First-principles data

crystal & space group & system & functional & remark & result & lab value \\
\hline
C12H10Cl2HgN2O4 & P-1 & at 2 GPa & r2SCAN+D3(BJ) & - & m$_{e}$* 3.22 mₑ & - \\
monoclinic ZrNbSe$_{3}$Te & Pm & +3% biaxial strain in (001), no Poisson relaxation & r2SCAN+rVV10 & - & average nearest-neighbor distance 2.681 angstrom; shortest Te nearest-neighbour distance 2.818 angstrom; longest Te–X distance (X = first-shell neighbor) 2.919 angstrom & - \\
hexagonal HfCo$_{3}$B$_{2}$ & P6/mmm & - & optB88-vdW & - & average DOS within approximately ±0.2 eV of the Fermi level 0.491 states/eV per atom & - \\
trigonal AgInTe$_{2}$ & P3m1 & -0.8% equibiaxial strain in (0001) & DFT (PBEsol) & - & cell length a 4.522 angstrom; c-axis length 7.431 angstrom; mass per unit volume 6.030 g/cm3; average nearest-neighbor distance 2.730 angstrom; shortest Te nearest-neighbour distance 2.684 angstrom; longest Te–X distance (X = first-shell neighbor) 2.898 angstrom & unstrained AgInTe2 (chalcopyrite, I-42d): density = 6.08 g/cm³ \\
orthorhombic SnClI & Pnma & - & LDA (VWN) & - & computed bandgap 2.3 eV & - \\
LiMnAu2 & Fm-3m & spins tetrahedral & DFT (PBEsol) & - & magnetization M 0.0 Bohr magnetons per atom & - \\
monoclinic CdTiVO$_{4}$ & Cm & same cell size and shape as MnTiVO$_{4}$ & EV93 & - & average DOS within approximately ±0.2 eV of the Fermi level 0.295 states/eV per atom; spin polarization near E$_{F}$ 41.53 %; highest spin moment of any atom 2.125 μB & - \\
tetragonal V$_{4}$WIn$_{3}$ & P4/mmm & - & DFT (PBEsol) & - & mass per unit volume 9.379 g/cm3; average nearest-neighbor distance 2.733 angstrom; cell length a 3.132 angstrom; c-axis length 13.22 angstrom; average V-site bond length (first coordination sphere) 2.881 angstrom & - \\
tetragonal V$_{3}$Pd$_{2}$Pt & P4/mmm & under uniaxial strain of +0.8% in the [110] direction & PET-OMat-S (machine-learned potential) & - & strain energy E$_{s}$ 0.420 meV atom⁻¹; axial stress under uniaxial loading (tensile positive) 1.185 GPa & - \\
Zn2Al2Te5 & P-3m1 & - & DFT (r2SCAN) & - & average DOS within approximately ±0.2 eV of the Fermi level 0.124 states/eV per atom & - \\
trigonal RuPt$_{6}$Ag$_{3}$ & P3m1 & - & vdW-DF-cx & - & average DOS within approximately ±0.2 eV of the Fermi level 0.998 states/eV per atom & - \\
orthorhombic Mg$_{2}$GeO$_{4}$ & Cmc2$_{1}$ & same cell size and shape as Mg$_{2}$SiO$_{4}$ & HSE06+BSE & - & n$_{BSE}$(589 nm) 1.862 & unstrained Mg2GeO4 (Fd-3m): refractive index = 1.769 (powder, at 589 nm, grain immersion in white light) \\
orthorhombic La$_{3}$CP & Cmcm & - & DFT (PBEsol) & - & volume per atom 23 Å^3/atom & - \\
tetragonal Ag$_{3}$AuIn$_{8}$ & I4$_{1}$22 & - & DFT (PBEsol) & - & energy relative to the P422 ordering -0.054 meV atom⁻¹ & - \\
monoclinic Hg$_{3}$HfSe$_{2}$Br$_{6}$ & P2$_{1}$/c & - & DFT (PBEsol) & - & hole effective mass (harmonic mean over directions) 1.177 mₑ & - \\
monoclinic ZrW$_{2}$HfC$_{4}$ & C2/m & - & DFT (r2SCAN) & - & mass per unit volume 12.50 g/cm3; average nearest-neighbor distance 2.218 angstrom; cell length a 10.57 angstrom; cell parameter along the b axis 3.176 angstrom; c-axis length 5.507 angstrom; β (conventional cell) 100.0 ° & - \\
rhombohedral MnPd$_{2}$Al$_{4}$ & R$\bar{3}$m & ferromagnetically ordered & DFT (PBEsol) & - & formation energy -0.6 eV/atom & - \\
1T-NbSe$_{2}$ & - & under uniaxial strain of -2.4% in the [11$\bar{2}$0] direction & r2SCAN+rVV10 & - & computed bandgap 0.0 eV & unstrained NbSe2 (2H, P63/mmc): band gap = 0 eV (a metal, no gap) \\
hexagonal V$_{2}$InN & P6$_{3}$/mmc & - & SevenNet-0 (machine-learned potential) & - & elastic modulus C$_{44}$ 32.36 GPa; ν$_{VRH}$ 0.366; polycrystalline longitudinal sound velocity 4.728 km/s; v$_{t}$ (polycrystal) 2.176 km/s; Debye temperature from elastic constants 306.5 K & - \\
FeAu4PdSb & P4/mmm & - & optPBE-vdW & not the ground state; doubtful: it includes the strain energy of another functional's geometry & formation energy 0.1 eV/atom & - \\
hcp Ar & P63/mmc & - & HSE06+D3 & - & mass per unit volume 1.562 g/cm3 & Ar (fcc, Fm-3m): density = 1.771 g/cm³ (0 K) \\
Na3BrI2 & Cm & Cm order with 50% unlike pairs & PET-OMat-S (machine-learned potential) & - & volume per atom 43 Å^3/atom & - \\
tetragonal Nb$_{8}$Mn & I4/mmm & - & DFT (PBEsol) & - & average DOS within approximately ±0.2 eV of the Fermi level 1.156 states/eV per atom & - \\
monoclinic S & C2/c & +1.5% equibiaxial strain in (100) & TPSSh & - & computed smallest direct gap 3.159 eV & - \\